Calculated properties

crystal	symmetry	case	method	volume [Å³ per atom]	measured
ZrSb2O6F2	P-3m1, No. 164	-	rev-vdW-DF2	15.0	-
NbNi3	Pmmn	-	r²SCAN-L	12.2	volume = 12.32 Å³/atom (diffraction)
Ta3Ni4	I4/mmm, No. 139	-	PBEsol	13.5	-
Nb3Ru	Cmcm, No. 63	(001) plane strained biaxially by +2%	r2SCAN	17.0	-
Nb3PbC	Cmcm, No. 63	-	PET-OMat-S (machine-learned potential)	17.3	-
Ag6CdGe	P4/mmm, No. 123	-	r²SCAN+SOC	17.6	-
Sr2HfSnO6	C2/m, No. 12	-	r2SCAN	13.5	-
C2H6Cl5TaTe	Cmc21, No. 36	-	MACE-MPA-0+D3(BJ) (machine-learned potential)	18.1	volume = 17.25 Å³/atom (100 K, diffraction)
Tl3AlSn4	Cmmm, No. 65	-	PBEsol	26.3	-
Mg2HfIn	P4/mmm, No. 123	-	HSE06	21.1	-
C12H6Se6	C2/c	at 4 GPa	rVV10	12.7	C12H6Se6 (C2/c) at ambient pressure: volume = 16.01 Å³/atom (295 K, diffraction)
In2AsSb	Ima2, No. 46	-	PET-OMat-S (machine-learned potential)	33.1	-
NpOs2Si2	I4/mmm, No. 139	-	rMS-RPBEl	16.3	-
Sr2PdAg	P4/mmm	-	vdW-DF2	30.0	-
Ta2FeCu	P4/mmm, No. 123	-	HSE06	14.9	-
Mn3Pd7	C2/m	spins ferromagnetic	PBEsol	14.4	-